- ZrNbN2 (P3m1): DFT-r2SCAN density of states within about 0.4 eV of the Fermi level 0.401 states/eV per atom
- TaNiAl2 (Fm-3m): DFT-PBEsol density of states within about 0.2 eV of the Fermi level 0.844 states/eV per atom, mean Fermi velocity 3.053 10⁵ m/s
- face-centered cubic Au: DFT (LDA) bulk modulus 178 GPa [experiment: bulk modulus = 173 GPa]
- NbMo2 (Fmmm): DFT-PBE density of states within about 0.2 eV of the Fermi level 0.551 states/eV per atom, mean Fermi velocity 7.554 10⁵ m/s, shear modulus (Hill average) 97.09 GPa, Young's modulus (Hill average) 255.5 GPa, Poisson's ratio (Hill average) 0.316, longitudinal speed of sound in a polycrystal 6.133 km/s
- Pb2TeS (Cm): DFT-PBEsol volume 30.3 Å³ per atom
- K2As2SnS6 (P-3): DFT-PBEsol energy of formation -0.63 eV per atom
- Cd2ZnS3 (Imm2): Stillinger-Weber (force field) volume 23.0 Å³ per atom
- BiSb3Te6 (R3m), -0.5% uniaxial strain along [1-100]: PBE+D3(BJ) theoretical band gap 0.00 eV [experiment: unstrained BiSb3Te6 (alloy, R-3m): band gap = 0.17 eV (FTIR absorption edge)]
- GeSi5 (P3m1): DFT-r2SCAN bulk modulus 93 GPa
- Ti2TaNbSi8 (Pm): DFT-r2SCAN lattice constant a 7.081 Å, lattice constant b 3.575 Å, lattice constant c 7.114 Å, density 5.658 g/cm³, mean distance to the nearest neighbour 2.498 Å, β of the conventional cell 104.4 °
- Ga3AlO6 (Cm), +2.4% uniaxial strain along [100]: DFT-PBE (remark: doubtful) hole mass (harmonic mean over directions) 3.401 m_e
- h-BN, +3% biaxial strain in the (0001) plane: DFT (LDA) (remark: doubtful) hole mass (harmonic mean over directions) 0.928 m_e